With HSE06, we obtain for Mo3Rh2Co [P-6m2] (remark: doubtful: the run may have ended in a false, metastable or unconverged electronic or spin state) a lowest optical phonon frequency at Γ (imaginary shown as negative) of -438.0 cm^-1.
With PBEsol, we obtain for BaMgAsF [P4/nmm] a static εr of 15.
With HSE06, we obtain for BaO3 [Aea2] a calculated band gap Eg of 4.3 eV.
Calculations on Ti2Mo2S5Se3 [P3m1] (shear strain of +3.38% between the [11-20] and [1-100] directions) with HSE06+D3(BJ) yield a calculated band gap Eg of 0.0 eV.
With PBEsol, we obtain for B2 CoFe [Pm-3m] (-1% (111) biaxial strain) a N(E) within ~0.2 eV of EF of 0.798 states/eV per atom, an average band velocity magnitude at EF of 3.673 10⁵ m/s, a spin polarisation of the electronic states near the Fermi level of -60.43 %, a maximum atom-resolved spin moment of 2.760 μ_B, a strain energy per atom of 3.467 meV per atom and a mean in-plane normal stress in the tension-positive convention of -5.012 GPa. In experiments on unstrained CoFe (CuZn type, Pm-3m), the ordered moment is 3 μB (for Fe, ordered state).
Calculations on ScPd2Ag [P4/mmm] with r2SCAN yield a lowest optical phonon frequency at Γ (imaginary shown as negative) of 124.8 cm^-1, an ab-plane electron-phonon resistivity at room temperature of 14.54 μΩ·cm, a phonon-limited resistivity along the c axis at room temperature of 15.37 μΩ·cm, an electron-phonon interaction constant lambda of 0.087 and a 300 K electron mean free path of 44.45 nm.
With PET-MAD-S 1.6 (machine-learned potential), we obtain for Zn4HgS5 [R3m] a lowest optical phonon frequency at Γ (imaginary shown as negative) of 25.02 cm^-1, an average lattice thermal conductivity at room temperature of 3.040 W/(m K), a phonon thermal conductivity κph in the plane normal to c at room temperature of 3.950 W/(m K), a c-axis lattice thermal conductivity at room temperature of 1.219 W/(m K) and an average κL at room temperature (isotopically pure) of 3.170 W/(m K).
With HSE06, we obtain for LiAuAs2 [C2/m] a calculated smallest valence-to-conduction band gap at the same k-point of 1.570 eV.
Calculations on ScGe2 [Cmcm] (+1% (001) biaxial strain) with PBEsol yield a V/N of 18 Å³/atom.
With SevenNet-0 (machine-learned potential), we obtain for La2RhNiB2N2 [P-4m2] a C44 of 33.88 GPa, a ν_VRH of 0.384, a longitudinal wave velocity of the polycrystalline aggregate of 5.407 km/s, a polycrystalline shear wave velocity of 2.351 km/s and a Debye temperature from elastic constants of 331.5 K.
With r2SCAN, we obtain for cubic GeTe [Fm-3m] a formation enthalpy of 0.0 eV per atom. Measurements on GeTe (R3m) find a formation enthalpy of -7.8 kcal/mol (298 K).
With PET-OMAD-S (machine-learned potential), we obtain for SrLa [P-3m1] a V/N of 42 Å³/atom.
Calculations on CuIn [P63/mmc] with r2SCAN yield a lowest optical phonon frequency at Γ (imaginary shown as negative) of 102.0 cm^-1.
With r2SCAN, we obtain for LaCuO2 [P63/mmc] (+0.5% (0001) biaxial strain) a V/N of 18 Å³/atom. Experimentally, unstrained LaCuO2 (R-3m) has a volume of 18.10 Å³/atom (diffraction).
Calculations on Mg2Cd2Se3Te [Pm] with PET-OMat-S (machine-learned potential) yield a V/N of 30 Å³/atom.
With MS0, we obtain for Ba2SrSnO [P4/mmm] a V/N of 31 Å³/atom.
Calculations on Cd2Mg3ZnSe6 [P1] with HSE06 yield a calculated smallest valence-to-conduction band gap at the same k-point of 2.551 eV, an orientationally averaged effective hole mass (harmonic average) of 0.406 m_0, a polycrystalline shear modulus in the Voigt-Reuss-Hill approximation of 18.44 GPa, a Young's modulus E in the Hill approximation of 49.37 GPa, a ν_VRH of 0.339 and a longitudinal wave velocity of the polycrystalline aggregate of 4.172 km/s.
With r2SCAN, we obtain for Nb6SnBi [Pm-3] (remark: without LO-TO splitting) a highest optical phonon frequency at Γ of 199 cm^-1.
With PBEsol, we obtain for TiC [P-6m2] a lowest optical phonon frequency at Γ (imaginary shown as negative) of 246.3 cm^-1.
Calculations on ScTaP2 [P4/mmm] (keeping the ScZrP2 lattice) with PBEsol yield an in-plane ρ0 × λ (⊥ c) of 9.725 10⁻¹⁶ Ω m² and a c-axis resistivity scaling figure of merit (ρ0λ) of 9.090 10⁻¹⁶ Ω m².
With HSE06, we obtain for SnPb3F4Br4 [Cm] a calculated band gap Eg of 3.3 eV.
With HSE06, we obtain for Ag2SbAlS4 [I-4] a calculated band gap Eg of 1.8 eV.
Calculations on Sc2CdO4 [R3m] with PBEsol yield a B0 of 152 GPa.
Calculations on LiRuO3 [P21/m] with MACE-MPA-0 (machine-learned potential) (remark: doubtful: it relaxed to a cell whose proportions differ from the given one's by over 8%) yield a B0 of 66 GPa.